Simulation summary

r2SCAN meta-GGA predicts that V2HgP4O14 (No. 2) (-3% isotropic strain within the (010) plane) has a lattice parameter a of 4.689 angstrom, a lattice parameter b of 7.090 angstrom, a length of lattice vector c of 7.802 angstrom, a calculated density of 4.365 g/cm3, an average distance from each atom to its closest neighbor of 1.592 angstrom and a shortest V–X distance (X in the first shell) of 1.921 angstrom. In the lab, V2HgP4O14 (P-1) shows a = 4.848, b = 6.892, c = 8.077 Å (single crystal, single-crystal X-ray diffraction, on the paper's own axes).
DFT (PBEsol) predicts that InAlN2 (P3m1) (at 10 GPa) has a lattice parameter a of 3.241 angstrom, a length of lattice vector c of 5.369 angstrom, a calculated density of 5.774 g/cm3, an average distance from each atom to its closest neighbor of 1.920 angstrom, a shortest In–X distance (X in the first shell) of 2.063 angstrom and a maximum first-shell In–neighbour separation r_max of 2.134 angstrom.
DFT (PBEsol) gives Ni6CoPd (No. 166) (P = 10 GPa) a lattice parameter a of 3.912 angstrom, a length of lattice vector c of 19.23 angstrom, a calculated density of 10.12 g/cm3, an average distance from each atom to its closest neighbor of 2.340 angstrom, a shortest Ni–X distance (X in the first shell) of 2.307 angstrom and a maximum first-shell Ni–neighbour separation r_max of 2.885 angstrom.
DFT (PBEsol) predicts that Bi2Al2Au (No. 15) has a lattice parameter a of 11.71 angstrom, a lattice parameter b of 6.244 angstrom, a length of lattice vector c of 6.428 angstrom, a calculated density of 9.488 g/cm3, an average distance from each atom to its closest neighbor of 2.694 angstrom and an interaxial angle β in the conventional cell of 95.05 degrees.
PBE+U gives MnLi3Cs2O4 (No. 72) a lattice parameter a of 5.209 angstrom, a lattice parameter b of 10.37 angstrom and a length of lattice vector c of 11.61 angstrom.
r2SCAN meta-GGA predicts that Ni7PdGe4Si4 (No. 6) (uniaxially strained by +0.8% along [001]) has a lattice parameter a of 5.313 angstrom, a lattice parameter b of 6.737 angstrom, a length of lattice vector c of 5.818 angstrom, a calculated density of 7.337 g/cm3, an average distance from each atom to its closest neighbor of 2.306 angstrom and a shortest Si–X distance (X in the first shell) of 2.247 angstrom.
DFT (PBE) predicts that HgNiLaSi (No. 65) (-1% isotropic strain within the (001) plane) has a lattice parameter a of 4.195 angstrom, a lattice parameter b of 17.66 angstrom, a length of lattice vector c of 4.457 angstrom, a calculated density of 8.576 g/cm3, an average distance from each atom to its closest neighbor of 2.583 angstrom and a shortest Si–X distance (X in the first shell) of 2.219 angstrom.
DFT (PBE) predicts that a 2D slab of MoWTe4 has a lattice parameter a of 3.486 angstrom, a lattice parameter b of 6.339 angstrom, an average distance from each atom to its closest neighbor of 2.754 angstrom and a thickness between the outermost atoms of 4.165 angstrom.
r2SCAN meta-GGA gives ZnHg3Cd2Te6 (No. 156) (P3m1-type order, 20% pairs of dissimilar atoms) a lattice parameter a of 4.595 angstrom, a length of lattice vector c of 22.51 angstrom, a calculated density of 6.687 g/cm3 and an average distance from each atom to its closest neighbor of 2.793 angstrom.
DFT (PBE) gives Nb2Ta2Ti3N7 (No. 160) (P = 3 GPa) a lattice parameter a of 3.049 angstrom, a length of lattice vector c of 53.20 angstrom, a calculated density of 9.183 g/cm3, an average distance from each atom to its closest neighbor of 2.152 angstrom, a shortest Nb–X distance (X in the first shell) of 2.191 angstrom and a maximum first-shell Nb–neighbour separation r_max of 2.234 angstrom.
DFT (PBE) gives Ge2InSbTe5 (No. 8) (+4.5% isotropic strain within the (100) plane) a lattice parameter a of 13.47 angstrom, a lattice parameter b of 6.365 angstrom, a length of lattice vector c of 10.22 angstrom, a calculated density of 5.301 g/cm3, an average distance from each atom to its closest neighbor of 2.793 angstrom and a shortest Ge–X distance (X in the first shell) of 2.730 angstrom. When unstrained Ge2InSbTe5 (trigonal, P-3m1) is measured, the density is 6.4356 g/cm³ (X-ray density from lattice parameters).
DFT (PBEsol) gives NiPt3GeSi3 (No. 6) (uniaxially strained by -2% along [100]) a lattice parameter a of 5.380 angstrom, a lattice parameter b of 3.596 angstrom, a length of lattice vector c of 5.937 angstrom, a calculated density of 11.58 g/cm3, an average distance from each atom to its closest neighbor of 2.374 angstrom and a shortest Ge–X distance (X in the first shell) of 2.382 angstrom.
DFT (PBE) predicts that Fe9PrAs4 (No. 140) has a lattice parameter a of 8.090 angstrom and a length of lattice vector c of 11.96 angstrom.
rev-vdW-DF2 gives PtSn3Se8 (No. 12) (-1% isotropic strain within the (001) plane) a lattice parameter a of 11.65 angstrom, a lattice parameter b of 7.592 angstrom, a length of lattice vector c of 6.683 angstrom, a calculated density of 6.645 g/cm3, an average distance from each atom to its closest neighbor of 2.612 angstrom and a shortest Pt–X distance (X in the first shell) of 2.533 angstrom.
DFT (PBEsol) gives Sc2GeSi (No. 38) (-0.5% isotropic strain within the (001) plane) a lattice parameter a of 3.668 angstrom, a lattice parameter b of 3.945 angstrom, a length of lattice vector c of 9.928 angstrom, a calculated density of 4.407 g/cm3, an average distance from each atom to its closest neighbor of 2.619 angstrom and a shortest Sc–X distance (X in the first shell) of 2.729 angstrom.
PBE+D3(BJ) gives Sn5O6 (P21/c) a lattice parameter a of 13.43 angstrom, a lattice parameter b of 4.883 angstrom, a length of lattice vector c of 5.863 angstrom, a calculated density of 5.961 g/cm3, an average distance from each atom to its closest neighbor of 2.093 angstrom and an interaxial angle β in the conventional cell of 92.58 degrees.
DFT (PBEsol) predicts that YSc4N5 (R-3m) (-1.5% biaxial strain in the (0001) plane) has a lattice parameter a of 3.171 angstrom, a length of lattice vector c of 39.70 angstrom, a calculated density of 4.882 g/cm3, an average distance from each atom to its closest neighbor of 2.249 angstrom, a shortest N–X distance (X in the first shell) of 2.239 angstrom and a maximum first-shell N–neighbour separation r_max of 2.341 angstrom.
DFT (PBE) gives Ni3IrSi8 (No. 166) (+1.2% isotropic strain within the (0001) plane) a lattice parameter a of 3.956 angstrom, a length of lattice vector c of 37.82 angstrom, a calculated density of 5.764 g/cm3, an average distance from each atom to its closest neighbor of 2.368 angstrom, a shortest Ir–X distance (X in the first shell) of 2.446 angstrom and a maximum first-shell Ir–neighbour separation r_max of 2.463 angstrom.
DFT (PBEsol) predicts that Mg3Ti2O7 (Cmc21) has a lattice parameter a of 17.72 angstrom, a lattice parameter b of 5.124 angstrom, a length of lattice vector c of 5.310 angstrom, a calculated density of 3.866 g/cm3 and an average distance from each atom to its closest neighbor of 1.934 angstrom.
PBE+U predicts that Ba4EuAl2Si7 (C2/m) has a lattice parameter a of 8.423 angstrom, a lattice parameter b of 10.24 angstrom, a length of lattice vector c of 18.14 angstrom and an interaxial angle β in the conventional cell of 103.3 degrees.
DFT (PBE) gives NiPd2PtGe4 (No. 6) (-1.5% isotropic strain within the (001) plane) a lattice parameter a of 5.606 angstrom, a lattice parameter b of 3.578 angstrom, a length of lattice vector c of 6.290 angstrom, a calculated density of 9.964 g/cm3, an average distance from each atom to its closest neighbor of 2.460 angstrom and a shortest Pd–X distance (X in the first shell) of 2.432 angstrom.
DFT (PBEsol) predicts that Pb2ZrTiO6 (R3m) (+1.6% biaxial strain in the (0001) plane) has a lattice parameter a of 5.798 angstrom, a length of lattice vector c of 13.99 angstrom, a calculated density of 7.940 g/cm3, an average distance from each atom to its closest neighbor of 2.062 angstrom, a shortest O–X distance (X in the first shell) of 1.899 angstrom and a maximum first-shell O–neighbour separation r_max of 2.084 angstrom.
DFT (PBE) predicts that ZnSiPBi (No. 160) has a lattice parameter a of 4.068 angstrom, a length of lattice vector c of 21.06 angstrom, a calculated density of 5.503 g/cm3 and an average distance from each atom to its closest neighbor of 2.456 angstrom.
PBE+U gives Ni9Co3Eu2As7 (No. 174) a lattice parameter a of 9.462 angstrom and a length of lattice vector c of 3.824 angstrom.